| Formula | Symmetry | experimental value | Functional | Remark | ω_max(Γ) [cm-1] |
|---|---|---|---|---|---|
| wurtzite CdTe | #186 | CdTe (F-43m): highest zone-centre phonon = 141 cm⁻¹ (Raman scattering) | PBE | without LO-TO splitting | 138 |